tetragonal Ga2Th3 [P4/mbm, No. 127] by r²SCAN => magnetisation 0.11 T, spin polarisation at Fermi level 5 %
hexagonal CrFe3Sc2 [P63/mmc, No. 194] by r²SCAN => magnetisation 0.37 T, spin polarisation at Fermi level -2 %
orthorhombic CeRh2Si [Cmcm, No. 63] by r²SCAN => magnetisation 0.13 T, spin polarisation at Fermi level 65 %
rhombohedral B2CoO6Sn [R-3, No. 148] by r2SCAN+U => magnetisation 0.36 T [experiment: saturation moment per atom 0.213 μB (powder, in a saturating field, 1.8 K, saturation magnetization in fields up to 14 T)]
triclinic MnNa4O6Sb [P1, No. 1] by r2SCAN+U => magnetisation 0.34 T
cubic MgNi6Sc12 [Im-3, No. 204] by r²SCAN => magnetisation 0.077 T, spin polarisation at Fermi level -23 %
cubic Cl6LiNpRb2 [Fm-3m, No. 225] by r2SCAN+rVV10 => magnetisation 0.16 T
monoclinic CrSe6Ti2 [C2/m, No. 12] by r2SCAN+rVV10 => magnetisation 0.15 T, spin polarisation at Fermi level 17 %
trigonal Ba3Hf2LaO9 [P-3m1, No. 164] by r²SCAN => magnetisation 0.048 T, spin polarisation at Fermi level -97 %
cubic Ba2IrSr6 [Fm-3m, No. 225] by r²SCAN => magnetisation 0.012 T, spin polarisation at Fermi level -11 %
MgNbNi2 [Fm-3m] by r²SCAN => magnetisation 0.084 T, spin polarisation at Fermi level 0.0 %
MnCr2F8 [I-42m] by r2SCAN+U => magnetisation 1.04 T
CrFeRu2 [P4/mmm] by r²SCAN => magnetisation 0.16 T, spin polarisation at Fermi level -9 %
rhombohedral Ag6F12Y [R-3, No. 148] by r²SCAN => magnetisation 0.12 T, spin polarisation at Fermi level -100 %
RbFeU2S4 [Cmcm] by r²SCAN => magnetisation 0.18 T, spin polarisation at Fermi level 94 %
trigonal K3Nb2O9U [P-3m1, No. 164] by r2SCAN+U => magnetisation 0.056 T
trigonal Ba3EuO9Ta2 [P-3m1, No. 164] by r²SCAN => magnetisation 0.36 T, spin polarisation at Fermi level 95 %
cubic AlCo4Y [F-43m, No. 216] by r²SCAN => magnetisation 0.85 T, spin polarisation at Fermi level -70 % [experiment: AlCo4Y (alloy, P6/mmm): saturation moment per atom 0.7 μB (4 K, magnetisation to 9 T)]
ZrTi3Fe2 [P4/mmm] by r²SCAN => magnetisation 0.048 T, spin polarisation at Fermi level -1 %
VCrNi14 [P4/mmm] by r²SCAN => magnetisation 0.55 T, spin polarisation at Fermi level -56 %
tetragonal In3Ti12Zn [P4/mmm, No. 123] by r²SCAN => magnetisation 0.71 T, spin polarisation at Fermi level 32 %
Y5Si4 [P21/c] by r²SCAN => magnetisation 0.068 T, spin polarisation at Fermi level 21 %
orthorhombic Ge4V3Zr2 [Pnma, No. 62] by r²SCAN => magnetisation 0.067 T, spin polarisation at Fermi level 19 %
AcNpHfO6 [P-31c] by r2SCAN+U => magnetisation 0.16 T
Rb2CuVCl6 [P-3m1] by r2SCAN+U+rVV10 => magnetisation 0.096 T
orthorhombic LaMg6Y5 [Cmmm, No. 65] by r²SCAN => magnetisation 0.006 T, spin polarisation at Fermi level -1 %
cubic As3Sc4 [I-43d, No. 220] by r²SCAN => magnetisation 0.22 T, spin polarisation at Fermi level -28 %
Na3Cr3SnSe8 [R-3m] by r²SCAN => magnetisation 0.31 T
Sc8CoAg2 [Cm] by r²SCAN => magnetisation 0.046 T, spin polarisation at Fermi level 2 %
triclinic Cl2CsN2O6 [P-1, No. 2] by r²SCAN => magnetisation 0.055 T, spin polarisation at Fermi level -100 %
orthorhombic CeSeTe [Immm, No. 71] by r2SCAN+rVV10 => magnetisation 0.10 T, spin polarisation at Fermi level 94 %
orthorhombic AlBi2Y5 [Pnma, No. 62] by r2SCAN+rVV10 => magnetisation 0.099 T, spin polarisation at Fermi level 28 %